Computed values

Task: estimate the r2SCAN+SOC result for rhombohedral V2Mo3 (R-3m).
Answer: computed energy gap 0.00 eV

Task: estimate the DD-RSH-CAM result for B6NP5 (Pmm2) (-3% biaxial strain in the (001) plane).
Answer: computed energy gap 1.44 eV

Task: estimate the DSH result for fcc Ar.
Answer: computed energy gap 14.73 eV
Experiment gives it a band gap of 14.2 eV (exciton series limit in absorption and reflection).

Q: What does HSE06 give for monoclinic Mo2As3 (C2/m) (+1.6% biaxial strain in the (001) plane, other dimensions held)?
A: The computed energy gap is 0.00 eV.

Q: What does PBEsol give for YGaB2O6 (R-3)?
A: The computed energy gap is 5.03 eV.

Q: What does PBEsol give for tetragonal NbTi4Mo5 (P4/mmm)?
A: The computed energy gap is 0.00 eV.

Task: estimate the BEEF-vdW result for rhombohedral ZrRh4Ga3 (R-3m) (+2% biaxial strain in the (0001) plane, other dimensions held).
Answer: computed energy gap 0.00 eV

Task: estimate the HSE06 result for TiWMoCo (Imm2) (+1% uniaxial strain along [010], other dimensions held).
Answer: computed energy gap 0.00 eV